Calculated properties

HSE06@PBE run on ZrGeO4 [I-4m2], (100) surface, 3.9 Å film finished: IP = 9.0 eV
DFT (PBEsol) run on SrHfNi2Bi2 [#160], Al_Ni center (4-fold site), x_Al = 25% finished: lattice parameter along the a axis = 4.373 angstrom, unit-cell edge length c = 26.48 angstrom, average bond length at the dopant site (4 nearest neighbors) = 2.890 angstrom, ΔV_atom/V_atom = 7.813 %
r²SCAN+rVV10 run on Pt3Hg [Pm-3m], (111) surface, 6.9 Å film (remark: doubtful) finished: density of states N(E) averaged over approximately EF ± 0.2 eV = 1.035 states/eV per atom
WC run on γ-TiCu [#129], (1 0 0)-oriented surface, t_film = 6.2 Å finished: total density of states (TDOS) at EF = 1.010 states/eV per atom
DFT (PBEsol) run on WMoTe4 [P-6m2], Fe substituting for W, 1 in 4 finished: net μ_spin per cell = 2 μ_B, largest local magnetic moment (spin contribution) = 2.019 μ_B
r2SCAN meta-GGA run on CdHg2Zn2Te5 [#44] finished: density = 6.552 g cm⁻³, nearest-neighbor distance averaged over all atoms = 2.717 angstrom, lattice parameter along the a axis = 4.506 angstrom, b-axis lattice constant = 22.68 angstrom, unit-cell edge length c = 6.362 angstrom, avg. distance from Cd to its 4 NNs = 2.821 angstrom
HSE06@PBE run on Re3Se4Cl [P-1], sheet, 2 layers finished: calculated energy gap = 1.8 eV; vs measured: bulk Re3Se4Cl (P-1): band gap 1.58 eV (electronic gap, exfoliated multilayer flakes)
r2SCAN meta-GGA run on CdHgZnTe3 [#44], (0 1 0)-oriented surface, t_film = 4.5 Å finished: CBM depth below vacuum = 3.6 eV
DFT (PBEsol) run on hcp titanium, (0001)-oriented surface, t_film = 11.5 Å finished: density of states N(E) averaged over approximately EF ± 0.2 eV = 1.419 states/eV per atom
DFT-LDA run on rhombohedral tetraaluminium tricarbide [#166], (11-20)-oriented surface, t_film = 6.7 Å finished: IP = 4.9 eV
PET-OMAD-S (machine-learned potential) run on ZnCdHg10Te12 [#1] finished: isotropic shear modulus μ (Hill approximation) = 13.19 GPa, Hill Young's modulus EH = 34.69 GPa, largest normal-mode wavenumber at the simulation cell's Brillouin-zone center = 199.4 cm^-1, mixing energy relative to CdHg5Te6 and ZnHg5Te6 in the P1 structure = 0.540 meV/atom, polycrystalline Poisson's ratio ν (Hill average) = 0.316, polycrystalline longitudinal elastic wave velocity vl = 2.373 km s⁻¹
DFT-LDA run on SbGaSe2Te [C2/m], sheet, 2 layers finished: calculated direct band gap = 0.404 eV
PBE0@PBE run on hafnium zirconate (HfZrO4) [#7], (0 1 0)-oriented surface, t_film = 5.2 Å finished: CBM depth below vacuum = 2.4 eV
DFT-LDA run on Bi4SeS3I4 [#6] finished: polycrystalline transverse sound velocity = 1.295 km s⁻¹, Debye characteristic temperature from elastic data = 139.3 K
DFT (PBEsol) run on ThAu2 [#191], neutral He_i center, 36-atom supercell, Th-rich conditions finished: defect formation enthalpy ΔHf = 2.1 eV
vdW-DF run on Zr2Sn2S3Se5 [#1], Br_Se center (site 4 of 5), 1/10 substitution finished: calculated largest Eg near the Fermi energy = 0.362 eV, calculated energy gap between occupied and unoccupied states = 0.000 eV
PET-MAD-S 1.6 (machine-learned potential) run on Ga2AlSb3 [#156] finished: heat of formation = -0.2 eV atom⁻¹
DFT (PBE) run on Cd2Zn3S4Se [#160], neutral Se_i center, vs. pure elements, 40 atoms/cell finished: defect formation enthalpy ΔHf = 1.9 eV
DFT (PBEsol) run on RuRh [#5] finished: separation of the closest pair of atoms = 2.632 angstrom
DFT (PBEsol) run on PbSn [#51], (1 0 0)-oriented surface, t_film = 4.7 Å finished: electron work function = 4.1 eV
PBE+D3(BJ) run on molybdenum(IV) telluride (MoTe2) [#11] finished: average volume per atom = 24 A^3/atom; vs measured: MoTe2 (P63/mmc): volume 24.96 Å³/atom (diffraction)
r²SCAN+D3(BJ) run on W2TiVS5Te3 [#8] finished: mixing energy relative to W2V2S5Te3 and W2Ti2S5Te3 in the Cm structure = 3.658 meV/atom
PBE+D4 run on MgCd2ZnHg2O6 [#8] (remark: doubtful: it includes the strain energy of another functional's geometry) finished: heat of formation = -1.1 eV atom⁻¹
rev-vdW-DF2 run on α-germanium(II) selenide [#62] finished: lattice parameter along the a axis = 11.08 angstrom, b-axis lattice constant = 3.898 angstrom, unit-cell edge length c = 4.371 angstrom, density = 5.334 g cm⁻³, nearest-neighbor distance averaged over all atoms = 2.583 angstrom, mean layer spacing = 5.540 angstrom; vs measured: a = 10.82, c = 4.403 Å (orthorhombic black-phosphorus-like, Pnma setting, X-ray diffraction, on the paper's own axes), density 5.6 g/cm³
DFT (PBE) run on BaCaSn2O6 [Fm-3m] finished: incompressibility = 141 GPa
DFT (PBEsol) run on RuAl2, (10-10) film, approx. thickness: 15 Å, orientation: {211} (parent cubic basis), substitution: Mg for outermost Al finished: electron work function = 3.7 eV
DFT (PBE) run on WRe2O9 [#123] finished: density of states N(E) averaged over approximately EF ± 0.4 eV = 0.157 states/eV per atom
r²SCAN+rVV10 run on magnesium monoxide (MgO) [#216], (1 1 0)-oriented surface, t_film = 9.6 Å finished: CBM depth below vacuum = 2.3 eV; vs measured: MgO (Fm-3m): electron affinity 1 eV
PET-MAD-S 1.6 (machine-learned potential) run on Au5Sn [R32], neutral Au vacancy (next to 9 Au and 3 Sn), 24-atom cell, Au-rich finished: defect formation enthalpy ΔHf = 0.2 eV
DFT (PBE) run on Ru4GeSi3 [#146], Sb_Si center, 1/12 substitution (remark: doubtful: it includes the strain energy of another functional's geometry) finished: energy of substitution = 2.0 eV
r2SCAN meta-GGA run on CsRbAgInCl6 [#216] (remark: doubtful: it includes the strain energy of another functional's geometry) finished: heat of formation = -1.7 eV atom⁻¹
BLYP run on antifluorite K2PtCl6 [Fm-3m], (110) surface, 6.9 Å film finished: IP = 6.5 eV